DFT results

With PBEsol, we obtain for a neutral aluminum vacancy defect (VAl) (11-fold site) in Hf2Al3 (space group Fdd2, #43) (30-atom supercell) an electronic density of states near the Fermi level (within about 0.4 eV) of 0.598 states/eV per atom.
Calculations on Cs2Au2I3Br3 (space group Fmm2) with PBE yield a harmonic mean of the directional hole effective masses of 0.192 mₑ and a ΔE_mix vs. I4/mmm CsAuBr3 and I4/mmm CsAuI3 of -2.377 meV per atom.
Calculations on the (001) scheelite-type calcium tungsten oxide surface (slab thickness = 8.6 Å) with PBE yield a specific surface energy of 0.4 J/m^2.
Calculations on the (0001) hcp elemental silver surface (slab thickness = 11.8 Å) with MS2 yield an electronic density of states near the Fermi level (within about 0.2 eV) of 0.299 states/eV per atom.
Calculations on a (100)-oriented surface of stishovite (silicon dioxide) (space group P4_2/mnm, #136) (slab thickness = 16.9 Å) with PBE yield a mean NN distance of 1.760 Å, a height difference between the highest and lowest nuclei in the film of 16.63 Å and a shortest interatomic distance d_min of 1.700 Å.
Calculations on a 2D form of W3Se5S with HSE06 (remark: doubtful) yield a CBM depth below vacuum of 3.6 eV.
With PBE+D3(BJ), we obtain for a 2D form of InSbSTe2 (space group R3m, #160) (1 monolayer) an E_form of -0.2 eV per atom.
Calculations on the (100) surface of Ni3Sn2 (space group Pnma) (10.6 Å film) with PBEsol yield an E_vac − E_F of 4.6 eV.
With WC, we obtain for a neutral oxygen vacancy defect (VO) in InLiO (space group Cmmm, #65) (biaxially strained by -0.8% in the (110) plane (ordered-cell indices), supercell of 24 atoms, chemical potentials of the pure elements) (remark: doubtful: it includes the strain energy of another functional's geometry) a defect formation enthalpy ΔH_f of 2.3 eV.
Calculations on indium substituting for aluminum (InAl) in SrAlSi (space group P-6m2, #187) (site fraction 1/8) with LDA yield an electronic density of states near the Fermi level (within about 0.4 eV) of 0.402 states/eV per atom.
With PBEsol, we obtain for selenium substituting for phosphorus (SeP) in AlB3P2Sb2 (space group Cmm2, #35) (site fraction 1/8) an electronic density of states near the Fermi level (within about 0.4 eV) of 0.131 states/eV per atom.
Calculations on TaMoGe2Si2 (space group I4_1md, #109) with MACE-MPA-0 (machine-learned potential) yield a VRH shear modulus G of 128.1 GPa, a Young's modulus (Voigt–Reuss–Hill average) of 310.6 GPa, a highest zone-center phonon frequency of the computed cell of 297.3 cm⁻¹ and a ΔE_mix vs. I4mm TaGeSi and I4mm MoGeSi of 11.90 meV per atom.
With PBE+D3(BJ), we obtain for In2TeSe (space group R3m, #160) a VRH shear modulus G of 14.31 GPa, a Young's modulus (Voigt–Reuss–Hill average) of 36.10 GPa, a C11 of 56.65 GPa, a C12 of 17.72 GPa, a C13 of 13.01 GPa and a C33 of 34.26 GPa.
Calculations on a (11-20) film of Ni2AsI (about 8 Å thick (on the ordered crystal's own axes), with Cl for the outermost I) with PBE yield an E_vac − E_F of 5.2 eV.
Calculations on a neutral C vacancy (next to 3 Hf and 3 Mo) in Hf3MoC4 (space group R-3m) (32-atom cell, from the pure elements) with PBEsol yield a defect formation enthalpy ΔH_f of 0.2 eV.
Calculations on a neutral nitrogen vacancy defect (VN) (next to 2 Hf and 4 Ti) in HfTiN2 (space group P4/mmm, #123) (32-atom supercell) with PBEsol yield an avg. 1NN radial relaxation around the defect (+ outward, − inward) of 0.100 Å and a largest displacement of a host atom of 0.122 Å.
Calculations on the (010) lithium hafnate surface (space group C2/c, #15) (slab thickness = 13.4 Å) with MACE-MPA-0+D3(BJ) (machine-learned potential) yield a specific surface energy of 2.9 J/m^2.
With PBEsol, we obtain for manganese substituting for chromium (MnCr) in cuprous chromite (space group C2/m, #12) (site fraction 1/8) (remark: doubtful) a highest spin magnetic moment among all atomic sites of 3.556 μB.
Calculations on the (11-20) surface of CoAg (space group R-3m) (9.5 Å film) with PBEsol yield an E_vac − E_F of 4.3 eV.
Calculations on indium substituting for silicon (InSi) (site 3 of 3) in SnGe2Si3N8 (space group Pm, #6) (x_In = 11.1%) with PBEsol (remark: doubtful: the moment doesn't fit the electron count, so bands are partly filled on this k-mesh) yield a total spin magnetic moment of the cell of 0.553 μB and a highest spin magnetic moment among all atomic sites of 0.158 μB.
Calculations on vanadium substituting for chromium in Mo3CrN4 (space group P-3m1, #164) (site fraction 1/4) with PBE (remark: doubtful) yield a ΔV_atom/V_atom of 0.377 %.
Calculations on sulfur substituting for selenium (SSe) (3-fold site) in a sheet of Bi3Se4 (site fraction 1/16) with LDA yield an a-axis length of 4.227 Å, a thickness between the outermost atoms of 9.933 Å, an avg. dopant–NN distance (3 neighbors) of 2.700 Å and a per-atom area change ΔA/A_0 of -0.372 %.
With PW91, we obtain for La4HfTi3O14 (space group R-3m, #166) an E_form of -3.5 eV per atom.
With LDA, we obtain for the (11-20) palladium(II) selenide surface (space group P6_3/mmc, #194) (slab thickness = 5.7 Å) an electronic density of states near the Fermi level (within about 0.4 eV) of 0.586 states/eV per atom.
Calculations on a 2D form of Bi3SbSe6 with HSE06@PBE yield a calculated energy gap of 1.2 eV.
With PBEsol, we obtain for Y5In3O12 (space group P1, #1) an isotropic aggregate V_S of 3.131 km s⁻¹ and a Debye temperature (elastic) of 442.1 K.
Calculations on L11 NiCu (space group R-3m, #166) with TPSS (remark: doubtful) yield a spin polarization near the Fermi level of -20.22 % and a highest spin magnetic moment among all atomic sites of 0.215 μB.
Calculations on the (100) orthorhombic zinc silicon nitride surface (space group Pna2_1, #33) (slab thickness = 7.9 Å) with r2SCAN yield a VBM depth below vacuum of 5.7 eV.
Measurements on MoSSe (Janus 1H monolayer, P3m1) find an optical gap of 1.75 eV (monolayer, 77 K, photoluminescence). With PBE+D3(BJ), we obtain for a 2D form of 3R-MoSSe (space group R3m, #160) (2L) a calculated energy gap of 0.9 eV.
With LDA, we obtain for Cd12S9TeSe2 (space group P31m) (remark: doubtful: it includes the strain energy of another functional's geometry) an E_form of -0.6 eV per atom.
Calculations on the (110) TiW6 surface (space group C2/m, #12) (slab thickness = 4.3 Å) with r2SCAN yield an electronic density of states near the Fermi level (within about 0.2 eV) of 0.968 states/eV per atom.
Calculations on the (100) BaCuRuAs2 surface (space group I-4m2, #119) (slab thickness = 6.2 Å) with r2SCAN+rVV10 (remark: doubtful: it includes the strain energy of another functional's geometry) yield a specific surface energy of 1.0 J/m^2.